Calculated properties

formula, space group, system, method, remark, result, experimental value
Nb4Ni9Ti2, P-1, -, HSE06, doubtful: it includes the strain energy of another functional's geometry, formation energy from the elements -0.12 eV/atom, -
zinc-blende strontium oxide, F-43m, -, MACE-MPA-0 (machine-learned potential), -, Debye temperature from elastic constants 237.3 K, "SrO (rock salt, Fm-3m): Debye temperature 438.5 K (296 K, from elastic constants, Hill average of single-crystal elastic constants, ultrasonic pulse)"
CaS3Zn2, C2/m, -, HSE06, -, formation energy from the elements -1.17 eV/atom, -
Ta2O5 (tantalum pentoxide), C2/m, at p = 12 GPa, HSE06, -, theoretical minimum direct energy gap 3.622 eV; median optical transition energy 9.513 eV, "Ta2O5 (Amm2) at ambient pressure: band gap 4.0 eV (powder, diffuse reflectance)"
Al4Pt3, R-3m, -, SevenNet-l3i5 (machine-learned potential), -, formation energy from the elements -1.01 eV/atom, -
Au5Co4, I4/mmm, FM, LDA (VWN), -, net magnetic moment μ 0.79 μ_B/atom, -
Ag3C6K2Rb, C2/m, -, r²SCAN, -, mh* (harmonic average over directions) 1.011 m0, -
Sn5STe4, Imm2, at 4 GPa, HSE06, -, theoretical bandgap 0.00 eV, -
Ti5Co4Cu, P4/mmm, -, EAM (force field), without LO-TO splitting, highest phonon wavenumber at q = 0 (without LO–TO splitting) 271 cm^-1, -
AlGa2N3, Cmc2_1, uniaxially strained by -1.5% along [001], GLLB-SC, -, CBM effective mass 0.25 m0, -
ordered HgGeP0.5As1.5, C2, under biaxial strain of +0.5% in the (001) plane, PET-OMat-S (machine-learned potential), -, atomic volume 25.9 Å³/atom, -
Fe2Mn, Immm, -, MEAM (force field), not the ground state, atomic volume 12.0 Å³/atom, -
Cl4FIn2Ti, P4/mmm, -, HSE06, -, atomic volume 28.2 Å³/atom, -
C16H6Cl2N4, P2_1/c, at p = 6 GPa, r²SCAN+D3(BJ), -, atomic volume 9.0 Å³/atom, "C16H6Cl2N4 (P21/c) at ambient pressure: volume 11.69 Å³/atom (296 K, diffraction)"
B4Mn3, Immm, under biaxial strain of -2.4% in the (100) plane, r²SCAN-L, -, net magnetic moment μ 0.78 μ_B/atom, -
CSi5, C222, "+4.5% biaxial strain in the (010) plane, other dimensions held", PET-OMat-S (machine-learned potential), -, "strain energy per atom 47.13 meV atom⁻¹; average in-plane normal stress (+ tensile, − compressive) 9.331 GPa", -